| Compound | Symmetry | Case | Theory | Remark | Result | lab value |
|---|---|---|---|---|---|---|
| CoTi | - | (110)-oriented film, thickness ≈ 8 Å | revPBE | - | workfunction 4.0 eV | - |
| alpha-cristobalite GeO₂(001) slab | - | 7.3 Å slab | SCAN | doubtful: it includes the strain energy of another functional's geometry | surface energy per unit area 1.7 J/m^2 | - |
| trigonal Cs₂CoNiCl₆ | No. 164 | - | DFT (r2SCAN) | doubtful | electron band mass 8.77 m_0 | - |
| monoclinic PtNiSi₂ | No. 6 | - | AM05 | - | near-Fermi-level density of states (DOS, window half-width ≈ 0.4 eV) 0.286 states/eV per atom | - |
| rock-salt MgTe(001) slab | - | 9.0 Å slab | HSEsol | - | calculated lowest direct bandgap 1.963 eV | bulk MgTe (F-43m): band gap 3.5 eV (quoted in the Experimental column of Table 1) |
| trigonal In₃NP₂(112̄0) slab | No. 156 | 3.9 Å slab | DFT (r2SCAN) | - | ionization potential (IP) 5.6 eV | - |
| monoclinic Hf₂V₂CN₃(010) slab | No. 12 | 6.1 Å slab | DFT (r2SCAN) | doubtful: it includes the strain energy of another functional's geometry | surface energy per unit area 2.8 J/m^2 | - |
| Cd2HgSeTe2 | Imm2 | - | Stillinger-Weber (force field) | - | Hill-averaged shear modulus GH 19.95 GPa; Hill Young's modulus EH 52.21 GPa | - |
| Au10SbAs | R32 | - | LAK | - | near-Fermi-level density of states (DOS, window half-width ≈ 0.4 eV) 0.289 states/eV per atom | - |
| Mg4IBr7 | - | sheet | DFT-PBEsol | - | ionization potential (IP) 6.9 eV | - |
| rhombohedral Bi(0001) slab | No. 166 | 15.3 Å slab | DFT (LDA) | - | surface energy per unit area 0.4 J/m^2 | Bi (phase not stated): mean surface energy 0.55 J/m² (523 K, approximate value) |
| trigonal AlBN₂(112̄0) slab | No. 156 | 8.6 Å slab | hybrid DFT (HSE06) | - | CBM depth below vacuum 2.1 eV | - |
| cubic LiRuIn₂ | No. 225 | - | DFT-PBE | - | a 6.524 angstrom | a = 6.439 Å (diffraction) |
| delafossite AgInO₂ | - | V_In[0], 28 atoms per supercell | r2SCAN+D3(BJ) | doubtful: the moment doesn't fit the electron count, so bands are partly filled on this k-mesh | M_tot per cell 0.588 μB; largest single-site spin moment (m_max) 0.047 μB | - |
| hexagonal MoRu₃ | No. 194 | - | DFT (r2SCAN) | - | near-Fermi-level density of states (DOS, window half-width ≈ 0.2 eV) 0.941 states/eV per atom | - |
| monoclinic SnSiO₄ | No. 7 | - | SCAN | doubtful | orientationally averaged effective hole mass (harmonic average) 4.767 m_0 | - |
| GaAl2As3 | P3m1 | (11-20) surface, 6.0 Å film | DFT-PBEsol | - | average nearest-neighbor distance 2.442 angstrom; slab thickness d between the centres of the outermost atoms 4.483 angstrom; minimum interatomic distance 2.426 angstrom | - |
| η-AuSn4 | Ccce | (001) surface, 9.8 Å film | DFT-PBE | doubtful | near-Fermi-level density of states (DOS, window half-width ≈ 0.2 eV) 0.471 states/eV per atom | - |
| tetragonal HfSiS | No. 129 | - | DFT-PBEsol | - | a 3.511 angstrom; length of lattice vector c 7.930 angstrom; volumetric mass density 8.106 g/cm³; average nearest-neighbor distance 2.584 angstrom; minimum interatomic distance 2.483 angstrom | a = 3.52, c = 8 Å (diffraction) |
| tetragonal Ag₂GaAlSe₄ | No. 82 | Hg_Ga, site fraction 1/4 | RPBE | - | calculated widest gap in the density of states around EF 0.775 eV; calculated energy separation between the highest filled and lowest empty states 0.000 eV | - |
| Cd2MgZnS3Te | Pm | Tl substituting for Cd (next to 3 S and 1 Te), 1 in 8 | PBE+D3(BJ) | doubtful: it includes the strain energy of another functional's geometry | ΔE_sub 1.4 eV | - |
| BN | - | C substituting for N in a sheet, 1 in 16 | DFT-PBEsol | - | ΔE_sub 4.5 eV | - |
| orthorhombic HfTa₂C₃(001) slab | No. 63 | 9.0 Å slab | rev-vdW-DF2 | doubtful: it includes the strain energy of another functional's geometry | surface energy per unit area 1.9 J/m^2 | - |
| antifluorite Li2S | Fm-3m | (110) surface, 8.1 Å film | DFT-PBE | - | average nearest-neighbor distance 2.404 angstrom; slab thickness d between the centres of the outermost atoms 5.928 angstrom; minimum interatomic distance 2.387 angstrom | - |